Calculated properties

AlB2-type ZrB2 (space group P6/mmm), -0.5% isotropic strain within the (10-10) plane | MS1 | mean atomic volume: 10.2 Å^3/atom [expt.: unstrained ZrB2 (P6/mmm): volume = 10.18 Å³/atom (diffraction)]
Nb3SnC2Ge2 (space group Pmm2) | PBEsol | mean atomic volume: 18.1 Å^3/atom
K2NaLiZn2O4 (space group Cm) | MACE-MPA-0 (machine-learned potential) | mean atomic volume: 15.1 Å^3/atom
Ni2AgSi (space group I4/mcm) | r2SCAN | mean atomic volume: 12.7 Å^3/atom
ordered Mg0.25Cd0.5Hg0.25Te (space group P-42m), under 1 GPa pressure | r2SCAN | mean atomic volume: 34.1 Å^3/atom
NiCo2Ge2 (space group R3m), under 12 GPa pressure | HSE06 | mean atomic volume: 11.0 Å^3/atom
Al2AgMgSr (space group Imm2) | PBEsol | mean atomic volume: 22.8 Å^3/atom
As2OS2 (space group Cmc21) | r²SCAN+D3(BJ) | mean atomic volume: 20.2 Å^3/atom